Computed values

Task: estimate the PET-OMat-S (machine-learned potential) result for Nb6Mn7 (space group R-3m).
Answer: mean atomic volume 14 A^3/atom

Task: estimate the SG4 result for TiMn4Al (space group F-43m) (-4.5% (111) biaxial strain).
Answer: mean atomic volume 11 A^3/atom

Task: estimate the SevenNet-0 (machine-learned potential) result for ordered Si0.375Ge0.625O2 (space group P1) (at 6 GPa).
Answer: mean atomic volume 12 A^3/atom

Task: estimate the WC result for hcp Ru (uniaxial strain ε = -1.5% along [11-20]).
Answer: mean atomic volume 13 A^3/atom
In experiments on unstrained Ru (P63/mmc), the volume is 13.55 Å³/atom (diffraction).

Task: estimate the PBEsol result for Sr2InBi5 (space group I4/mmm) (initial structure: Fmmm).
Answer: mean atomic volume 31 A^3/atom

Q: What does r²SCAN give for NaCrS2 (space group P-3m1)?
A: The mean atomic volume is 18 A^3/atom.
In experiments on NaCrS2 (R-3m), the volume is 17.67 Å³/atom (4 K, diffraction).

Task: estimate the SevenNet-0 (machine-learned potential) result for NbVN2 (space group Pmm2).
Answer: mean atomic volume 10 A^3/atom

Task: estimate the r²SCAN result for TiTcPdAl (space group F-43m).
Answer: mean atomic volume 14 A^3/atom

Q: What does r²SCAN give for Al4BP5 (space group I-4m2)?
A: The mean atomic volume is 19 A^3/atom.

Task: estimate the WC result for FeNiSn (space group F-43m).
Answer: mean atomic volume 16 A^3/atom

Task: estimate the r²SCAN result for LaGa6Al (space group P4/mmm) (uniaxial strain ε = +1% along [110]).
Answer: mean atomic volume 20 A^3/atom

Q: What does PBEsol give for Pd5CuAg4 (space group P4/mmm)?
A: The mean atomic volume is 15 A^3/atom.

Task: estimate the PBEsol result for V5S8 (space group C2/m) (+1% (100) biaxial strain).
Answer: mean atomic volume 16 A^3/atom

Task: estimate the MS-B86bl result for Cs2CeI6 (space group Fm-3m).
Answer: mean atomic volume 57 A^3/atom

Task: estimate the r²SCAN result for defect chalcopyrite CoGa2S4 (magnetic configuration: parallel).
Answer: mean atomic volume 21 A^3/atom

Task: estimate the PET-MAD-S 1.6 (machine-learned potential) result for PbGeSi (space group P-3m1) (+2.4% (0001) biaxial strain).
Answer: mean atomic volume 27 A^3/atom

Task: estimate the HSE06 result for TiMnRhGe (space group F-43m).
Answer: mean atomic volume 13 A^3/atom

Q: What does r²SCAN give for Au2CuGa (space group Fm-3m)?
A: The mean atomic volume is 15 A^3/atom.

Q: What does PET-OMat-S (machine-learned potential) give for Cu2ZnSnS2Se2 (space group P1) (P1 order with 67% unlike pairs)?
A: The mean atomic volume is 22 A^3/atom.

Q: What does r²SCAN give for RuCoPbO6 (space group P312)?
A: The mean atomic volume is 12 A^3/atom.

Q: What does r²SCAN+D3(BJ) give for NbPtS2Se2 (space group Cm)?
A: The mean atomic volume is 21 A^3/atom.

Task: estimate the r²SCAN result for Pd6AuIn2 (space group C2/m).
Answer: mean atomic volume 16 A^3/atom

Task: estimate the r²SCAN result for ordered Zr3Al0.5Ga0.5N (space group Amm2).
Answer: mean atomic volume 17 A^3/atom

Task: estimate the rMS-RPBEl result for Mg4Au3Ge (space group R-3m).
Answer: mean atomic volume 18 A^3/atom